Computed values

## quaternary Heusler GaCoFeCr (#216)
DFT (r2SCAN) results
mean atomic volume: 12 Å^3/atom

## FeVF6 (R-3)
r²SCAN+U results
mean atomic volume: 13 Å^3/atom

## C8H9N3O3 (#4)
r²SCAN+rVV10 results
mean atomic volume: 9 Å^3/atom
observed: volume = 9.60 Å³/atom (173 K, diffraction)

## mercury(II) bromide iodide (#36)
r²SCAN+rVV10 results
mean atomic volume: 36 Å^3/atom

## Al5Cu3Ca2 (#72)
DFT (r2SCAN) results
mean atomic volume: 18 Å^3/atom

## AlPt9Mn2 (#123)
DFT (r2SCAN) results
mean atomic volume: 15 Å^3/atom

## LiS2 (#14)
DFT (r2SCAN) results
mean atomic volume: 19 Å^3/atom

## ScHf6N (C2/c)
DFT (r2SCAN) results
mean atomic volume: 20 Å^3/atom

## Y2AgKF8 (#47)
DFT (r2SCAN) results
mean atomic volume: 15 Å^3/atom

## C14H26CoO6 (#2)
r²SCAN+rVV10 results
mean atomic volume: 8 Å^3/atom
observed: volume = 8.88 Å³/atom (298 K, diffraction)

## Zn2Pt4La2Sr3 (#164)
r²SCAN+rVV10 results
mean atomic volume: 27 Å^3/atom

## ZnMoPoO6 (P21212)
r²SCAN+rVV10 results
mean atomic volume: 13 Å^3/atom

## manganese phosphorus trisulfide (#14)
DFT (r2SCAN) results
mean atomic volume: 21 Å^3/atom

## Pu2OBr3 (C2/m)
r²SCAN+rVV10 results
mean atomic volume: 26 Å^3/atom

## BaBSe3 (P21/c)
r²SCAN+rVV10 results
mean atomic volume: 27 Å^3/atom

## MnCs2GeBr6 (#225)
r²SCAN+U+rVV10 results
mean atomic volume: 32 Å^3/atom